CuSm2RbSe4 (space group No. 63) by r2SCAN => volume per atom 27.4 Å^3/atom; vs lab value: volume 27.01 Å³/atom (diffraction)
Ag3SmTe3 (space group No. 148) by r2SCAN+rVV10 => volume per atom 27.5 Å^3/atom
Nb2Zr2C3 (space group No. 166) by r2SCAN => volume per atom 13.6 Å^3/atom
Nb8Ti7C16Sb (space group No. 2), without spin polarization by r2SCAN => volume per atom 10.9 Å^3/atom
monoclinic WZnO4 by r2SCAN => volume per atom 11.0 Å^3/atom; vs lab value: volume 11.03 Å³/atom (diffraction)
Dy4Sb3 (space group I-43d) by r2SCAN => volume per atom 27.4 Å^3/atom
Mo3RbSe3 (space group No. 176) by r2SCAN => volume per atom 24.7 Å^3/atom
TlPdEr (space group No. 189) by r2SCAN => volume per atom 21.5 Å^3/atom; vs lab value: volume 21.24 Å³/atom (diffraction)
Fe2CoAl (space group P4/nmm) by r2SCAN => volume per atom 11.7 Å^3/atom
Hg2Ti4N (space group No. 227), without spin polarization by r2SCAN+rVV10 => volume per atom 15.4 Å^3/atom
Cu2AgPS4 (space group No. 31) by HSE06+D3 => volume per atom 18.0 Å^3/atom
Ag16PtSn7Te16Se8 (space group Pm) by r2SCAN+rVV10 => volume per atom 30.3 Å^3/atom
Ga2Rh3La (space group No. 191) by r2SCAN => volume per atom 17.5 Å^3/atom
MoLiS2 (space group No. 2) by r2SCAN => volume per atom 15.4 Å^3/atom; vs lab value: volume 15.02 Å³/atom (diffraction)
GaHo2Se (space group No. 63) by r2SCAN => volume per atom 23.2 Å^3/atom
InBi7Ag8K8Cl40 (space group No. 2) by HSEsol => volume per atom 30.7 Å^3/atom
In15GaSb16 (space group Cm) by r2SCAN+rVV10 => volume per atom 34.4 Å^3/atom
Cu3Zr4 (space group No. 139) by r2SCAN => volume per atom 18.2 Å^3/atom
Bi7Al8MoB16O48 (space group No. 5) by r2SCAN => volume per atom 13.5 Å^3/atom
Sb4SiSe4 (space group P-3m1) by r2SCAN+rVV10 => volume per atom 26.8 Å^3/atom
Sn4Cu3SrO12 (space group No. 204) by r2SCAN+U => volume per atom 11.4 Å^3/atom
RuHf7Cr8F48 (space group No. 2) by r2SCAN+U => volume per atom 14.6 Å^3/atom
Sc2S3 (space group No. 70) by r2SCAN => volume per atom 21.4 Å^3/atom
Li2Mg7 (space group Immm), no spin by r2SCAN+rVV10 => volume per atom 21.8 Å^3/atom
Cu3In (space group P63/mmc) by r2SCAN+rVV10 => volume per atom 13.6 Å^3/atom
Rh5NiTa2 (space group No. 55) by r2SCAN => volume per atom 14.1 Å^3/atom
W8SnBa7N24 (space group No. 1) by HSE06 => volume per atom 16.9 Å^3/atom
AlHf4C3 (space group No. 194) by r2SCAN => volume per atom 14.6 Å^3/atom
BiGd2O2 (space group No. 139) by r2SCAN+rVV10 => volume per atom 20.5 Å^3/atom
SrNa6Br8 (space group No. 225) by r2SCAN+rVV10 => volume per atom 28.0 Å^3/atom
CuPb3Ge5O14 (space group No. 15) by r2SCAN => volume per atom 13.8 Å^3/atom
HoSbTe3 (space group No. 160) by r2SCAN+D4 => volume per atom 33.4 Å^3/atom